First-principles data

| Formula | Space group | System | Theory | Volume [Å³/atom] | observed |
|---|---|---|---|---|---|
| K2NaAsCl6 | Fm-3m | - | PET-MAD-S 1.6+D3(BJ) (machine-learned potential) | 26.8 | - |
| brookite TiO2 | Pbca | -3% uniaxial strain along [001] | PET-OMAD-S (machine-learned potential) | 10.5 | unstrained TiO2 (Pbca): volume 10.72 Å³/atom (diffraction) |
| ordered ZrSn0.5Si0.5O4 | I-4m2 | +2% (001) biaxial strain | CHGNet 0.3.0+D3(BJ) (machine-learned potential) | 12.7 | - |
| ordered Ga0.75Al0.25N | Cm | - | SevenNet-l3i5 (machine-learned potential) | 11.4 | - |
| SnGeSi2Se8 | P3 | - | MACE-MPA-0 (machine-learned potential) | 39.4 | - |
| Hf4TaC5 | I4/mmm | - | PBEsol | 12.0 | - |
| Sc2Ge2Te5 | P-3m1 | - | rev-vdW-DF2 | 28.5 | - |
| ordered Si0.5Ge0.5 | Cm | at 3 GPa | PET-MAD-S 1.6 (machine-learned potential) | 21.4 | - |
| Ta2AsP | Imm2 | +1.5% uniaxial strain along [010] | MACE-MPA-0 (machine-learned potential) | 16.6 | - |
| Lu2MnAl | Pbcm | - | PBE | 21.5 | - |
| ordered In0.75Ga0.25P0.75As0.25 | Pmm2 | +1.2% (001) biaxial strain | PBEsol | 24.8 | - |
| MgRh2Al | Fm-3m | - | PW91 | 14.3 | - |
| cesium lead triiodide | Amm2 | - | PBEsol | 47.0 | CsPbI3 (Pnma): volume 44.51 Å³/atom (295 K, diffraction) |
| 10H-zinc sulphide | P63mc | - | PBE | 20.2 | volume 19.76 Å³/atom (10-layer polytype, diffraction) |
| ScInSiS | P3m1 | - | PBE+D3(BJ) | 23.9 | - |
| alpha-copper indium diselenide | - | uniaxial [110] strain of +4.5% | PBE | 25.8 | unstrained CuInSe2 (I-42d): volume 24.29 Å³/atom (diffraction) |
| Al2AsSb | R3m | +2.4% biaxial strain in the (10-10) plane | MACE-MPA-0+D3(BJ) (machine-learned potential) | 26.2 | - |
| zinc germanium nitride | R3m | - | PBE+D3(BJ) | 11.7 | ZnGeN2 (Pna21): volume 11.40 Å³/atom (diffraction) |
| D019 Ti3Ga | - | uniaxial [11-20] strain of +1.5% | r2SCAN | 16.2 | unstrained Ti3Ga (P63/mmc): volume 16.54 Å³/atom (diffraction) |
| zinc-blende hafnium monocarbide | - | - | r2SCAN | 15.8 | - |
| SnPS3 | P21/c | -0.75% biaxial strain in the (001) plane | PBE | 24.1 | unstrained SnPS3 (P21/c): volume 22.66 Å³/atom (diffraction) |
| CoCu | R-3m | - | MEAM (force field) | 11.6 | - |
| sodium peroxide | P-62m | - | PBEsol | 12.3 | volume 12.40 Å³/atom (diffraction) |
| Sc6GaN7 | Immm | +1% biaxial strain in the (001) plane | PBEsol | 11.1 | - |
| K2BaGeO4 | I-4 | - | SevenNet-0 (machine-learned potential) | 21.0 | - |
| ordered CdSe0.2Te0.8 | R3m | - | Stillinger-Weber (force field) | 32.7 | - |
| W3Ta3Co7 | R3m | - | PBEsol | 12.8 | - |
| hexagonal diamond silicon | - | - | PBE | 20.4 | Si (Fd-3m): volume 20.02 Å³/atom (diffraction) |
| Ti4CN3 | Cmmm | uniaxial [001] strain of +0.8% | GFN1-xTB (tight binding) | 9.4 | - |
| ordered Ge0.375Si0.625 | Cm | uniaxial [100] strain of +1.5% | PBEsol | 21.2 | - |
| WReSe2Te2 | P-6m2 | - | rev-vdW-DF2 | 22.4 | - |
| TiNb4Ru5 | P4/mmm | - | PET-OMat-S (machine-learned potential) | 15.8 | - |